Computed values

Compound  Symmetry  Method  Result  measured
fluorite-type MnF2  -  r²SCAN+U  volume 11.6 Å³/atom  MnF2 (P42/mnm): volume 13.11 Å³/atom (diffraction)
YLiF4  P4/nbm, no. 125  r2SCAN  formation energy -4.04 eV/atom  -